{"formula": "Tl2GeTe5", "sg": "I4/mcm", "xc": "DFT (PBE)", "computed energy band gap [eV]": 0.00, "measured": "Tl2GeTe5 (P4/mbm): band gap 0.17 eV (Seebeck curve shape)"}
{"formula": "Na5Co3H12 (sodium cobalt hydride)", "sg": "Im-3m, no. 229", "xc": "DFT (PBE)", "computed energy band gap [eV]": 0.00}
{"formula": "CsInSe2 (cesium indium selenide)", "sg": "I4/mcm, no. 140", "xc": "HSE06 hybrid DFT", "computed energy band gap [eV]": 2.70, "measured": "CsInSe2 (phase not stated): band gap 2.81 eV"}
{"formula": "Eu2HBO5", "sg": "P1, no. 1", "xc": "r2SCAN meta-GGA", "computed energy band gap [eV]": 0.22}
{"formula": "BiCdO2I", "sg": "P4/mmm, no. 123", "xc": "HSE06 hybrid DFT", "computed energy band gap [eV]": 1.70, "measured": "BiCdO2I (alloy, I4/mmm): band gap 2.52 eV (nanostructure, optical absorption edge)"}
{"formula": "BiFeO3", "sg": "Pcca", "xc": "HSE06 hybrid DFT", "computed energy band gap [eV]": 3.42}
{"formula": "KHgAs (potassium mercury arsenide)", "sg": "P63/mmc, no. 194", "xc": "HSE06 hybrid DFT", "computed energy band gap [eV]": 0.00, "measured": "band gap 0.14 eV (single crystal, thermal activation fit of resistivity)"}
{"formula": "Sr2FeSiO6", "sg": "Fm-3m, no. 225", "xc": "PBE+U", "computed energy band gap [eV]": 0.00}